Computed values

SrIn4 [C2/m] | r2SCAN meta-GGA | reflectance (450 nm): 68 % | reflectance (550 nm): 62 % | reflectance (633 nm): 62 % | reflectance (650 nm): 63 %
Ac4Cu3MnO12 [Im-3m] | HSE06 hybrid DFT | sizes of the largest moments within atomic spheres (Mn): 2.86 μB | sizes of the largest moments within atomic spheres (Cu): 0.92 μB | sizes of the largest moments within atomic spheres (O): 0.12 μB
monoclinic Ac2N2Te [C2/c] | r²SCAN shifted to the HSE06 gap | calculated onset above band gap: 0.44 eV | onset of direct absorption at 10 per μm: 2.83 eV | direct absorption at 589 nm: 1.9 per μm | efficiency of an ideal solar cell 0.5 μm thick by direct absorption: 18.1 %
orthorhombic intermetallic Tb2Ni2Zn [Immm] | r2SCAN meta-GGA | bulk modulus: 94 GPa
rhombohedral zirconium aluminum carbide (Zr3Al4C6) [R-3m] | r2SCAN meta-GGA | states at the Fermi level: 0.15 per eV per atom
monoclinic Y2V4Si3C3 [C2/c] | r2SCAN meta-GGA | field gradient Vzz (Y): -2.18 ×10²¹ V/m² | field gradient's asymmetry (Y): 0.80
La12Y6Sc [R-3] | r2SCAN meta-GGA | calculated band gap: 0.00 eV
K2Ir(NH3)Cl5 [Pnma] | r2SCAN meta-GGA | distance to the next valence band: 0.00 eV
monoclinic copper indium titanium selenide (Cu3InTiSe4) [P21/m] | r2SCAN meta-GGA | quadrupole coupling size (Ti): 6.62 MHz | highest NQR line (Ti): 1.42 MHz
hexagonal samarium rhodium germanide (SmRh6Ge4) [P-6m2] | r2SCAN meta-GGA | shear modulus: 83.9 GPa | Young's modulus: 220 GPa | Poisson ratio: 0.31 | density: 10.3 g/cm³ | hydrostatic bulk modulus: 196 GPa | universal anisotropy index: 0.13
triclinic Ca4GeN4 [P-1] | r2SCAN meta-GGA | bulk modulus: 97 GPa
haradaite (SrVSi2O7) | r²SCAN+U | mean spins with what they induce (V): 1 μB
Gd2O2Se [P63/mmc] | r2SCAN meta-GGA | volume: 18.1 Å³/atom; vs experimental value: Gd2O2Se (P-3m1): volume = 17.81 Å³/atom (diffraction)
tetragonal intermetallic V2RhGa [I4/mmm] | r2SCAN meta-GGA | electrons per atom (filled shells, V 3d): 3.9 | band centre from the Fermi level (filled shells, V 3d): -1.62 eV | electrons per atom (filled shells, Rh 4d): 8.3 | band centre from the Fermi level (filled shells, Rh 4d): -3.26 eV | electrons per atom (filled shells, Ga 4s): 1.1 | band centre from the Fermi level (filled shells, Ga 4s): -7.52 eV
monoclinic cesium lithium chromium oxide (Cs2LiCrO4) [Cc] | r²SCAN+U shifted to the HSE06 gap | refractive index at 589 nm (along b): 1.80 | refractive index at 589 nm (at 28° from a): 1.88 | refractive index at 589 nm (at 29° from c): 1.89
monoclinic MgZn(SO4)2 [P21/c] | r²SCAN shifted to the HSE06 gap | onset of direct absorption at 1 per μm: 7.71 eV | calculated onset above band gap: 0.83 eV | onset of direct absorption at 10 per μm: 8.28 eV | direct absorption at 589 nm: 0.00 per μm | efficiency of an ideal solar cell 0.5 μm thick by direct absorption: 0.0 %